{"formula": "PtNi5 intermetallic", "sg": "P2/m", "case": "+2.25% uniaxial deformation along [010], cell otherwise fixed", "xc": "optB88-vdW", "net magnetization [Bohr magnetons per atom]": 0.60}
{"formula": "Ge3Sn", "sg": "Fm-3m", "case": "using the Ni3Sn cell parameters", "xc": "PBEsol", "⟨dNN⟩ [Å]": 2.531, "mean Ge-site bond distance (CN = 8) [Å]": 2.531}
{"formula": "ReSTe", "sg": "P-3m1", "xc": "LDA", "N(E) within ~0.2 eV of EF [states/eV per atom]": 0.672}
{"formula": "fluorite-type CoSi2", "sg": "Fm-3m", "case": "under uniaxial strain of +1% in the [111] direction", "xc": "r2SCAN", "softest optical mode frequency at q = 0 (negative if unstable) [cm^-1]": 332.8}
{"formula": "Ag4SbAs", "sg": "P4mm", "case": "under uniaxial strain of +3% in the [100] direction", "xc": "PBE", "lattice constant c [Å]": 6.730, "density [g/cm3]": 8.453, "⟨dNN⟩ [Å]": 2.769, "shortest bond length from Sb to its first coordination sphere [Å]": 2.748, "longest center-to-vertex distance in the Sb coordination polyhedron [Å]": 3.031, "average transverse strain [%]": -1.106}
{"formula": "GeScSbS4", "sg": "I-4m2", "xc": "RPBE", "ΔHf [eV atom⁻¹]": -0.69}
{"formula": "ZrVC2 (zirconium vanadium carbide)", "sg": "R-3m", "xc": "PBEsol", "remark": "doubtful: it includes the strain energy of another functional's geometry", "ΔHf [eV atom⁻¹]": -0.62}
{"formula": "CdZnTe2 (cadmium zinc telluride)", "sg": "Pmm2", "case": "+1.5% biaxial strain in (001), no Poisson relaxation", "xc": "PBE0@PBE", "calculated bandgap [eV]": 2.08}
{"formula": "delta3-MoN", "case": "biaxially strained by +1% in the (0001) plane", "xc": "PET-OMat-S (machine-learned potential)", "V/N [A^3/atom]": 10.3, "measured": "unstrained MoN (P63mc): volume 10.01 Å³/atom (diffraction)"}
{"formula": "LiMg2Ag intermetallic", "sg": "Fm-3m", "case": "under uniaxial strain of -0.75% in the [111] direction", "xc": "PBEsol", "calculated bandgap [eV]": 0.00}
{"formula": "NbWC (niobium tungsten carbide)", "sg": "P4/nmm", "xc": "r2SCAN", "N(E) within ~0.2 eV of EF [states/eV per atom]": 0.449}
{"formula": "ZnSnSi2O7", "sg": "C2", "xc": "PBE0", "calculated bandgap [eV]": 5.53}
{"formula": "PtPdGeSi", "sg": "Pm", "xc": "PET-OMat-S (machine-learned potential)", "remark": "without LO-TO splitting", "highest-frequency Γ mode without LO–TO splitting [cm^-1]": 369}
{"formula": "SbVAs2F2", "sg": "P-6m2", "case": "biaxially strained by -1.5% in the (0001) plane", "xc": "LDA", "N(E) within ~0.2 eV of EF [states/eV per atom]": 0.346}
{"formula": "CuAlNBr", "sg": "R3m", "xc": "PBEsol", "density [g/cm3]": 4.652, "⟨dNN⟩ [Å]": 2.050, "lattice constant a [Å]": 3.445, "lattice constant c [Å]": 19.21, "mean Br-site bond distance (CN = 3) [Å]": 2.614}
{"formula": "Cd2SSe", "sg": "P-4m2", "case": "+1.5% biaxial strain in the (001) plane", "xc": "r2SCAN", "ΔE vs. the undeformed cell [meV atom⁻¹]": 1.511, "average in-plane stress (σxx + σyy)/2 (tensile > 0) [GPa]": 0.636}
{"formula": "PbTiNAs", "sg": "P3m1", "xc": "PBEsol", "N(E) within ~0.2 eV of EF [states/eV per atom]": 0.457, "average band velocity magnitude at EF [10⁵ m/s]": 6.859}
{"formula": "HfZrO4 (hafnium zirconium oxide)", "case": "2D slab, in-plane uniaxial ε = +2%, ⊥ shortest lattice translation", "xc": "PBEsol", "transverse in-plane strain ε_trans [%]": -0.430}
{"formula": "BaLi9Co2 intermetallic", "sg": "P6/mmm", "xc": "PBEsol", "ΔHf [eV atom⁻¹]": 0.28}
{"formula": "AlB4N4P", "sg": "R3m", "case": "biaxially strained by -0.75% in the (0001) plane", "xc": "PBE", "V/N [A^3/atom]": 7.9}
{"formula": "BaReO3 (barium rhenium oxide)", "sg": "Pm-3m", "xc": "MACE-MPA-0 (machine-learned potential)", "V/N [A^3/atom]": 13.5}
{"formula": "Ba3Al2Sn2 intermetallic", "sg": "Immm", "case": "biaxially strained by +0.8% in the (001) plane", "xc": "r2SCAN", "V/N [A^3/atom]": 36.4, "measured": "unstrained Ba3Al2Sn2 (Immm): volume 35.41 Å³/atom (diffraction)"}
{"formula": "Ti2WSi2Ge4", "sg": "C2", "xc": "r2SCAN", "N(E) within ~0.2 eV of EF [states/eV per atom]": 0.281}
{"formula": "NiCu4Al5 intermetallic", "sg": "C2/m", "xc": "PET-OMat-S (machine-learned potential)", "incompressibility [GPa]": 118}
{"formula": "MoWSe4 (molybdenum tungsten selenide)", "sg": "P-3m1", "case": "+2.4% uniaxial deformation along [11-20], cell otherwise fixed", "xc": "PBE", "calculated smallest valence-to-conduction band gap at the same k-point [eV]": 1.179, "measured": "unstrained MoWSe4 (alloy, P63/mmc): smallest direct gap 1.56 eV (optical absorption at room temperature)"}
{"formula": "Ru4Pb3Si (ruthenium lead silicide)", "sg": "R3", "case": "using the Ru4Ge3Si cell parameters", "xc": "PBEsol", "N(E) within ~0.2 eV of EF [states/eV per atom]": 0.614}
{"formula": "CaBGeN", "sg": "P4/nmm", "xc": "PET-OMAD-S (machine-learned potential)", "ΔHf [eV atom⁻¹]": -0.56}
{"formula": "NiAl3 intermetallic", "sg": "I4/mmm", "xc": "EAM (force field)", "V/N [A^3/atom]": 15.4}
{"formula": "SrReH9 (strontium rhenium hydride)", "sg": "P63/mmc", "xc": "PET-OMat-S+D3(BJ) (machine-learned potential)", "stiffness matrix element C44 [GPa]": 22.66}
{"formula": "RbY2CuS4 (rubidium yttrium copper sulfide)", "sg": "Cmcm", "xc": "PET-MAD-S 1.6 (machine-learned potential)", "ΔHf [eV atom⁻¹]": -1.96}
{"formula": "CoPt3Cu2 intermetallic", "sg": "P3m1", "case": "biaxially strained by -4.5% in the (11-20) plane", "xc": "PBEsol", "N(E) within ~0.2 eV of EF [states/eV per atom]": 0.801, "spin polarization near the Fermi level [%]": -35.91, "maximum spin magnetic moment on a single atom [μB]": 1.764, "ΔE vs. the undeformed cell [meV atom⁻¹]": 70.37, "average in-plane stress (σxx + σyy)/2 (tensile > 0) [GPa]": -17.42}
{"formula": "SnSe (tin selenide)", "case": "2D slab, in-plane εxx = εyy = +2%", "xc": "PBEsol", "⟨dNN⟩ [Å]": 2.680, "vertical height h between the lowest and highest atoms [Å]": 2.690, "shortest bond length from Sn to its first coordination sphere [Å]": 2.680}